When WTe2 (Pmn21) is calculated with rVV10 (remark: the same as without the splitting, since it is a metal in rVV10), the NAC-corrected ω_max at Γ is 222 cm-1.
When hcp Tc is calculated with r2SCAN+D4, the volume per atom is 14.1 Å^3/atom. Measurements on it find a volume of 14.30 Å³/atom (diffraction).
We ran r2SCAN on monoclinic ZrCl4 (P2/c) and found that its lattice parameter a is 6.504 angstrom, its lattice parameter b is 7.599 angstrom, its unit cell dimension c is 6.285 angstrom and its interaxial angle β is 108.49 degrees. When it is measured, a = 6.361, b = 7.407, c = 6.256 Å (X-ray diffraction, on the paper's own axes).
We ran AM05 on orthorhombic LuNi (Pnma) and found that its lattice parameter a is 6.817 angstrom, its lattice parameter b is 4.015 angstrom and its unit cell dimension c is 5.264 angstrom.